Simulation summary

HSE06 gives a Li_Zn center in NbIrZn in P-62m (1 in 9) (remark: doubtful: the cell isn't fully relaxed) a substitution energy of 0.6 eV.

mBEEF predicts that Ta2N in P-31m has a density of states within about 0.4 eV of the Fermi level of 0.362 states/eV per atom.

r2SCAN predicts that Pb substituting for Al (site 3 of 3) in TiAl2 in Cmmm (1 in 24) has a substitution energy of 1.6 eV.

PBEsol predicts that a Br_F center in PdZnF4 in I-4 (1 in 16) (remark: doubtful) has a lattice constant a of 6.398 Å and a lattice constant c of 4.882 Å.

mBEEF gives a neutral Sc vacancy in LuScB2O6 in R-3 (40-atom cell, from the pure elements) (remark: doubtful: it includes the strain energy of another functional's geometry) a defect formation energy of 15.0 eV.

vdW-DF3-opt2 predicts that stannite Cu2HgSiTe4 in I-42m has a computed gap between filled and empty levels of 0.000 eV.

PBEsol gives a neutral Cu_La center in SrLaCuTe3 in P-1 (36-atom cell) (remark: doubtful: the moment doesn't fit the electron count, so bands are partly filled on this k-mesh) a net spin moment of the cell of 0.844 μB and a largest spin moment on one atom of 0.140 μB.

HSE06 predicts that S substituting for Se (4-fold site) in BaSe3 in Cmcm (4.17% S) has a computed widest gap near the Fermi level of 1.195 eV and a computed gap between filled and empty levels of 1.195 eV. Measurements on undoped BaSe3 (P-421m) find a band gap of 1.6 eV (powder, optical absorption edge).

PBEsol gives a Ge_Sn center in antiperovskite Ca3SnO (1 in 8) a substitution energy of 0.4 eV.

EAM (force field) predicts that NiCu3Al in R3m (remark: without LO-TO splitting) has a top optical phonon of 272 cm⁻¹.

rev-vdW-DF2 gives La2Pt6PdB in R-3m a density of states within about 0.4 eV of the Fermi level of 0.548 states/eV per atom.

r2SCAN gives KScSe2 in R-3m an energy of formation of -1.9 eV per atom.

N12 gives In5GaAs4Sb2 in Pmm2 a computed gap between filled and empty levels of 0.000 eV.

MACE-MPA-0 (machine-learned potential) gives a neutral V_Sr center in Sr2HfPtO6 in C2/m (30-atom cell, from the pure elements) a defect formation energy of 6.7 eV.

N12-SX predicts that a neutral S-on-Hg antisite (site 2 of 3) in MgCdHg6S8 in P-42m (32-atom cell) has a computed widest gap near the Fermi level of 1.315 eV and a computed gap between filled and empty levels of 1.315 eV.

PBEsol gives Rh4NiIn5 in P4/mmm a density of states within about 0.4 eV of the Fermi level of 0.448 states/eV per atom.